First-principles data

## Si: the Si(001) surface with 1 B, 1 Cl and 4 H added, structure 21b920
r²SCAN results
total energy change from the initial state: -0.20 eV

## KLiCdO2 in C2/m
r²SCAN results
theoretical density: 4.33 g/cc
formation energy ΔE_cp relative to the most competing phases: 7 meV/atom
cohesive energy: 3.33 eV/atom

## Ba1 Li1 Sb1 in P63/mmc, No. 194
r2SCAN+rVV10 results
average volume per atom: 32 Å³/atom
measured: volume = 31.22 Å³/atom (293 K, diffraction)

## Ca2 Ru1 Si1 in P4/nmm, No. 129
r2SCAN+rVV10 results
E_f: -0.5 eV/atom